According to DFT (LDA), the (110) cubic PtNiSi surface (F-43m) (9.7 Å film) (remark: doubtful: it includes the strain energy of another functional's geometry) has a surface energy γ of 2.03 J m-2.
At the PBE+D3 level, a 2D sheet of rhombohedral BiSbI6 (R3) (1 layer) (remark: doubtful: it includes the strain energy of another functional's geometry) shows a ΔHf of -0.64 eV/atom.
At the DFT-PBE level, monoclinic TiSiCO6 (P2) shows a mean separation ⟨d⟩ between silicon and its 4 closest neighbors of 1.631 Å and a mean separation ⟨d⟩ between carbon and its 4 closest neighbors of 1.387 Å.
At the PBE+D3(BJ) level, tetragonal ordered CuS0.5Te0.5 (P4mm) shows a theoretical band gap of 0.00 eV.
At the PBE+D3(BJ) level, orthorhombic Mg3AlBS6 (Pmn21) (remark: doubtful) shows a harmonic mean of the directional hole effective masses of 1.233 m₀.
Measurements on CaCl2 (Pnnm) find a = 6.261, b = 6.429, c = 4.167 Å (298 K, X-ray powder diffraction, on the paper's own axes) and a density of 2.15 g/cm³ (given as specific gravity). At the DFT (r2SCAN) level, hydrophilite (CaCl2) shows an a-axis length of 6.240 Å, a b lattice parameter of 6.493 Å, a unit-cell edge length c of 4.157 Å, a ρ of 2.188 g/cm3, a mean nearest-neighbor separation of 2.745 Å and a minimum atomic pair distance r_min of 2.745 Å.
Experiment gives VCo2Al (Fm-3m) a saturation moment per atom of 0.4875 μB. According to DFT (r2SCAN), L21 VCo2Al has a net magnetic moment μ of 0.50 Bohr magnetons per atom.
At the DFT-PBE level, the (110) Nowotny–Juza LiMgAs surface (6.6 Å film) shows a surface energy γ of 0.67 J m-2.
At the DFT (r2SCAN) level, hexagonal ordered Si0.5Ge0.5O2 (P63) shows a ΔHf of -2.35 eV/atom.
According to AM05, a (11-20)-oriented film of NiAs (about 7 Å thick, with Co for the outermost Ni) has a mean density of states in a window of roughly ±0.2 eV centred on EF of 0.603 states/eV per atom.
At the DFT-PBEsol level, cubic BaSrNb2O6 (Fm-3m) shows a ΔHf of -2.95 eV/atom.
At the DFT-PBEsol level, a neutral bismuth vacancy in monoclinic Ge2BiSbTe5 (Cm) (36-atom cell) shows a mean outward NN displacement Δr around the defect of -0.022 Å and a maximum change in position of a host atom of 0.505 Å.